r2SCAN meta-GGA run on Y3Mn2Ga9 (Immm) finished: maximum integrated spin magnetization within an atomic sphere = 3.49 Bohr magnetons
r2SCAN meta-GGA run on Gd2Si2O7 (C2/m) finished: maximum integrated spin magnetization within an atomic sphere = 6.86 Bohr magnetons
r2SCAN meta-GGA run on FeAs (P63/mmc) finished: maximum integrated spin magnetization within an atomic sphere = 2.49 Bohr magnetons, altermagnetic stabilisation energy, min E_other − min EAM = -205 meV per magnetic atom [observed: FeAs (orthorhombic MnP-type, Pnma): ordered moment 0.5 μB (powder, for Fe, 12 K, neutron diffraction)]
r2SCAN meta-GGA run on EuCoGe3 (I4mm) finished: maximum integrated spin magnetization within an atomic sphere = 6.71 Bohr magnetons
r2SCAN+U run on LiMo3O8 (C2/m) finished: maximum integrated spin magnetization within an atomic sphere = 1.68 Bohr magnetons
r2SCAN+rVV10 run on CsGdTeS (P-6m2) finished: maximum integrated spin magnetization within an atomic sphere = 6.99 Bohr magnetons, altermagnetic stabilisation energy, min E_other − min EAM = -1.5 meV per magnetic atom
r2SCAN meta-GGA run on ScFeGa5 (P4/mmm) finished: maximum integrated spin magnetization within an atomic sphere = 1.98 Bohr magnetons
r2SCAN meta-GGA run on Sc5TiZn4 (P4/mmm) finished: maximum integrated spin magnetization within an atomic sphere = 1.29 Bohr magnetons
r2SCAN+U run on CoFeF5 (Immm) finished: maximum integrated spin magnetization within an atomic sphere = 4.02 Bohr magnetons
r2SCAN+rVV10 run on C14H10CoN6O4 (Cc) finished: maximum integrated spin magnetization within an atomic sphere = 2.57 Bohr magnetons, avg. spin splitting (VBM − 1 eV to VBM) = 0.003 eV, average spin splitting in the lowest 1 eV of unoccupied states = 0.010 eV, altermagnetic stabilisation energy, min E_other − min EAM = 0.0 meV per magnetic atom
r2SCAN meta-GGA run on CaFe2Si2B (P4/mmm) finished: maximum integrated spin magnetization within an atomic sphere = 1.76 Bohr magnetons
r2SCAN meta-GGA run on ZrFe (Pm-3m) finished: maximum integrated spin magnetization within an atomic sphere = 1.48 Bohr magnetons
r2SCAN+rVV10 run on CrSe2 (R3m) finished: maximum integrated spin magnetization within an atomic sphere = 2.16 Bohr magnetons
r2SCAN meta-GGA run on Co2Rh3Pt2 (Cmmm) finished: maximum integrated spin magnetization within an atomic sphere = 2.27 Bohr magnetons
r2SCAN+rVV10 run on NaLiPaSe3 (P21/m) finished: maximum integrated spin magnetization within an atomic sphere = 0.94 Bohr magnetons
r2SCAN meta-GGA run on Rh2CrSb (I4/mmm) finished: maximum integrated spin magnetization within an atomic sphere = 3.36 Bohr magnetons